{"compound": "Au3InSb2", "space_group": "I4/mmm", "system": "[100], [001] shear strain component = +5.4%", "method": "vdW-DF3-opt2", "mean density of states in a window of roughly ±0.2 eV centred on E_F [states/eV per atom]": 0.424}
{"compound": "MgPtSn", "space_group": "F-43m", "method": "MS-PBEl", "mean density of states in a window of roughly ±0.2 eV centred on E_F [states/eV per atom]": 0.423, "Fermi velocity averaged over the Fermi surface [10⁵ m/s]": 9.739}
{"compound": "CoNi3Cu2Sn2", "space_group": "Fmmm", "method": "HSE", "mean density of states in a window of roughly ±0.2 eV centred on E_F [states/eV per atom]": 0.259}
{"compound": "LaFeCoP2", "space_group": "I-4m2", "method": "optB88-vdW+U", "mean density of states in a window of roughly ±0.2 eV centred on E_F [states/eV per atom]": 0.557}
{"compound": "HfZr3Cu2", "space_group": "P4mm", "method": "HSE", "mean density of states in a window of roughly ±0.2 eV centred on E_F [states/eV per atom]": 0.457}
{"compound": "Hf2GaN", "space_group": "P63/mmc", "method": "r2SCAN-L", "mean density of states in a window of roughly ±0.2 eV centred on E_F [states/eV per atom]": 0.303}
{"compound": "alpha-magnesium metal", "system": "-1.2% [11-20] uniaxial strain", "method": "AM05", "mean density of states in a window of roughly ±0.2 eV centred on E_F [states/eV per atom]": 0.403, "Fermi velocity averaged over the Fermi surface [10⁵ m/s]": 9.165, "free-carrier plasma energy averaged over all directions [eV]": 7.618, "product of resistivity and electron mean free path, averaged over directions [10⁻¹⁶ Ω m²]": 9.748, "strain-induced change in total energy [meV per atom]": 0.672, "longitudinal stress in uniaxial tension (+) or compression (−) [GPa]": -0.623}
{"compound": "Zr3Mg", "space_group": "Pmmm", "system": "at the lattice parameters of Zr3Zn", "method": "HISS", "mean density of states in a window of roughly ±0.2 eV centred on E_F [states/eV per atom]": 0.776}
{"compound": "HfZrIn", "space_group": "P4/nmm", "system": "-3.6% biaxial strain in (110), no Poisson relaxation", "method": "BEEF-vdW", "mean density of states in a window of roughly ±0.2 eV centred on E_F [states/eV per atom]": 0.860, "strain-induced change in total energy [meV per atom]": 51.40, "average in-plane normal stress (+ tensile, − compressive) [GPa]": -10.64}
{"compound": "TaIrRhIn", "space_group": "I-4m2", "system": "at the lattice parameters of ZrIrRhIn", "method": "GGA-PBEsol", "mean density of states in a window of roughly ±0.2 eV centred on E_F [states/eV per atom]": 0.860, "Fermi velocity averaged over the Fermi surface [10⁵ m/s]": 2.361, "free-carrier plasma energy averaged over all directions [eV]": 3.022, "Drude plasma energy ħω_p along the c axis [eV]": 3.931, "product of resistivity and electron mean free path, averaged over directions [10⁻¹⁶ Ω m²]": 17.28, "ab-plane ρ × λ [10⁻¹⁶ Ω m²]": 22.23}
{"compound": "ScZrN2", "space_group": "P4/mmm", "system": "-1.5% uniaxial deformation along [110], cell otherwise fixed", "method": "HSE", "mean density of states in a window of roughly ±0.2 eV centred on E_F [states/eV per atom]": 0.181, "Fermi velocity averaged over the Fermi surface [10⁵ m/s]": 10.61, "strain-induced change in total energy [meV per atom]": 4.367, "longitudinal stress in uniaxial tension (+) or compression (−) [GPa]": -8.534}
{"compound": "Ga3AlP2Bi2", "space_group": "R3m", "method": "r2SCAN+SOC", "mean density of states in a window of roughly ±0.2 eV centred on E_F [states/eV per atom]": 0.076}
{"compound": "In3Al2NAs4", "space_group": "Imm2", "method": "GGA-PBEsol", "mean density of states in a window of roughly ±0.2 eV centred on E_F [states/eV per atom]": 0.029}
{"compound": "manganese aluminium boride MAB phase", "system": "-2% [100] uniaxial strain", "method": "DFT-LDA", "mean density of states in a window of roughly ±0.2 eV centred on E_F [states/eV per atom]": 0.641, "spin polarization around the Fermi energy [%]": 19.93, "maximum spin magnetic moment on a single atom [μ_B]": 0.348, "measured": "unstrained Mn2AlB2 (Cmmm): ordered moment = 0.71 μB (for Mn, at 1.6 K, by neutron diffraction)"}
{"compound": "Mo2H", "space_group": "C2/m", "method": "N12", "mean density of states in a window of roughly ±0.2 eV centred on E_F [states/eV per atom]": 0.761, "Fermi velocity averaged over the Fermi surface [10⁵ m/s]": 4.763}
{"compound": "NiAs2 (nickel diarsenide)", "space_group": "Pnnm", "system": "at the lattice parameters of NiP2", "method": "WC", "mean density of states in a window of roughly ±0.2 eV centred on E_F [states/eV per atom]": 0.302}